First-principles data

Task: estimate the HSE06 result for HgMg2SeTe2 (C222, #21).
Answer: computed energy band gap 1.00 eV

Q: What does sX-LDA give for C4H5N3O2 (P1, #1) (at 6 GPa)?
A: The computed energy band gap is 2.38 eV.

Task: estimate the GW (G0W0 from r²SCAN) result for Cs2PbTe2 (Ibam) (+1.2% biaxial strain in the (001) plane).
Answer: computed energy band gap 2.59 eV

Q: What does r²SCAN give for KTlBa2Br6 (R3)?
A: The computed energy band gap is 4.70 eV.

Task: estimate the HSE06+D3(BJ) result for C14H8S6 (P21/c) (at 4 GPa) (remark: doubtful: the cell isn't fully relaxed).
Answer: computed energy band gap 1.35 eV

Q: What does HSE06 give for PdSe2F2 (P-1, #2)?
A: The computed energy band gap is 0.96 eV.

Task: estimate the MGGAC result for Ag2CaCl4 (C2/m, #12).
Answer: computed energy band gap 3.19 eV

Task: estimate the GW (G0W0 from r²SCAN) result for MoCl6 (P-31m, #162) (at 0.5 GPa).
Answer: computed energy band gap 2.39 eV

Q: What does HSE06 give for Hf2TiSiO8 (Cmm2, #35) (biaxial ε_∥ = -2%, (001) plane)?
A: The computed energy band gap is 3.84 eV.

Task: estimate the rev-vdW-DF2 result for B11 TiAg (-1.6% uniaxial deformation along [110]).
Answer: computed energy band gap 0.00 eV

Q: What does HSE06+D3(BJ) give for C18H10Cl2 (P-1)?
A: The computed energy band gap is 1.77 eV.

Q: What does SCAN give for Nb4ZnSnC2 (P-6m2)?
A: The computed energy band gap is 0.00 eV.

Task: estimate the HSE06 result for MnFe5Cd4 (P4/mmm, #123) (at the lattice parameters of MnFe5Ga4).
Answer: computed energy band gap 0.00 eV

Q: What does HSE06 give for LiFeBr2I2 (C2, #5) (biaxial ε_∥ = +0.75%, (001) plane)?
A: The computed energy band gap is 2.65 eV.

Task: estimate the HSE06 result for In4BAs3Sb2 (Cm, #8).
Answer: computed energy band gap 0.23 eV

Q: What does PBEsol give for TiFeCoSi (P4_2/mmc, #131)?
A: The computed energy band gap is 0.00 eV.

Task: estimate the HSE06+D3(BJ) result for C8H8BrNSe2 (P2_1, #4) (at 2 GPa).
Answer: computed energy band gap 1.85 eV

Q: What does r²SCAN give for ZnSe (R3m) (+1% biaxial strain in the (0001) plane)?
A: The computed energy band gap is 1.82 eV.
As measured, unstrained ZnSe (cubic, F-43m) has a band gap of 2.67 eV (300 K).

Task: estimate the HSE06 result for CsScS2 (P63/mmc) (on the lattice of CsTmS2).
Answer: computed energy band gap 2.83 eV

Task: estimate the BLYP result for ScTiMn4 (F-43m) (spins parallel).
Answer: computed energy band gap 0.00 eV

Q: What does HSE06 give for CuInI4 (C2/m) (at 4 GPa)?
A: The computed energy band gap is 0.38 eV.

Q: What does r²SCAN+D3(BJ) give for TiNb2WSe8 (Pmm2, #25)?
A: The computed energy band gap is 0.00 eV.

Task: estimate the PBEsol result for Sr2AgAuO4 (C2/m, #12).
Answer: computed energy band gap 1.47 eV

Q: What does HSE06 give for AgMnTiS4 (Imma, #74) (biaxial ε_∥ = -3%, (001) plane) (remark: doubtful)?
A: The computed energy band gap is 0.32 eV.

Q: What does r²SCAN give for SrCu2BiF8 (P-1, #2)?
A: The computed energy band gap is 0.00 eV.

Q: What does r²SCAN+D3(BJ) give for Hf2PdS6 (P-1, #2)?
A: The computed energy band gap is 0.95 eV.

Task: estimate the B1WC result for Ag2SiSe3 (Cc).
Answer: computed energy band gap 1.97 eV

Q: What does HSE06 give for fcc Rh (-1% uniaxial deformation along [110])?
A: The computed energy band gap is 0.00 eV.
In the lab, unstrained Rh (Fm-3m) shows a band gap of 0 eV (a metal, no gap).

Task: estimate the HSE06 result for Sn2NiF6 (P-3, #147) (ferromagnetic (10-10) planes stacked antiferromagnetically).
Answer: computed energy band gap 4.70 eV

Task: estimate the HSE06 result for SrPdAs (P-6m2, #187).
Answer: computed energy band gap 0.00 eV

Q: What does PBE0@PBE give for wurtzite AlAs (P63mc) (-2% uniaxial strain along [0001])?
A: The computed energy band gap is 2.90 eV.
Measurements on unstrained AlAs (F-43m) find a band gap of 2.17 eV (300 K).

Task: estimate the r²SCAN result for Hf5Fe4Al (P4/mmm, #123).
Answer: computed energy band gap 0.00 eV